Computed values

MgHg2ZnTe4 in P-4m2, +1% uniaxial strain along [001], other dimensions held / HSE / mean nearest-neighbour (NN) spacing: 2.773 Å / shortest Hg–X distance (X in the first shell): 2.840 Å / longest Hg bond length in the first coordination shell: 2.842 Å
AlRuCo in No. 156, on the lattice of CoAgAl / HSE (remark: doubtful: the cell isn't fully relaxed) / DOS near E_F (about ±0.2 eV): 0.407 states/eV per atom / near-E_F spin polarization: -18.79 % / maximum site-projected spin moment: 2.111 Bohr magnetons
Ga6NP4As in P3m1 / r²SCAN / formation energy per atom: -0.38 eV atom⁻¹
ErAgTe2 in P-421m, at 2 GPa / GGA-PBEsol / volume: 26.9 Å3/atom
ScTi2MnO6 in R3 / r²SCAN / magnetic moment per atom: 0.60 μB per atom
ordered Mg0.25Cd0.5Zn0.25Te in No. 160 / HSE / calculated band gap: 1.74 eV
ZnAg2F4 in No. 139 / DD-PBE0 / calculated band gap: 4.26 eV
SnSeTe in No. 12, -0.5% biaxial strain in the (100) plane / HSE / calculated band gap: 0.00 eV
Fe2K6O5 in No. 8 / HSE / calculated band gap: 2.70 eV
PtRuTaMg in No. 216 / HSE / formation energy per atom: -0.61 eV atom⁻¹
In2ScB2N5 in R3m, on the lattice of In2GaB2N5 / r²SCAN / electron band mass: 0.30 mₑ
TeO3 in P-421c / TPSSh / calculated band gap: 1.30 eV [experiment: TeO3 (R-3c): band gap = 3.1 eV (reanalysis of a published diffuse reflectance spectrum)]
NiPtBa4 in No. 12 / r²SCAN / formation energy per atom: -0.31 eV atom⁻¹
CrAgTeF2 in No. 123, spins 120° spiral / DFT-LDA / calculated band gap: 0.00 eV
SnSe in No. 166 / SCAN (remark: doubtful: it includes the strain energy of another functional's geometry) / formation energy per atom: -0.37 eV atom⁻¹ [experiment: SnSe (Pnma): formation enthalpy = -88.7 kJ/mol]
PbGeSi4N8 in No. 6 / HSE06@PBE / calculated min. direct gap: 3.029 eV